1. YScAlN3 (No. 156), oxygen replacing nitrogen (O(N)) (next to 3 Sc and 3 Y), 1 in 12: PBE lattice parameter along the a axis 3.195 angstrom, cell length c 7.791 angstrom, average distance from the dopant site to its 6 nearest neighbors 2.336 angstrom, ΔV_atom/V_atom -0.686 %
2. TaW3Mo (No. 42): PET-OMat-S (machine-learned potential) isotropic shear modulus μ (Hill approximation) 111.6 GPa, isotropic Young's modulus in the Voigt–Reuss–Hill (VRH) scheme 293.4 GPa, VRH Poisson's ratio 0.315, longitudinal sound speed in the polycrystalline material 4.966 km s⁻¹, polycrystalline transverse sound velocity 2.583 km s⁻¹, Debye temperature ΘD from the average sound velocity 338.4 K
3. TiNbGeSi3 (No. 21): PBE electronic DOS in a window of about ±0.4 eV centered on the Fermi energy 0.292 states/eV per atom
4. tetragonal TlInSe2 (I4/mcm): rev-vdW-DF2 average volume per atom 29 A^3/atom [measured: volume 27.90 Å³/atom (diffraction)]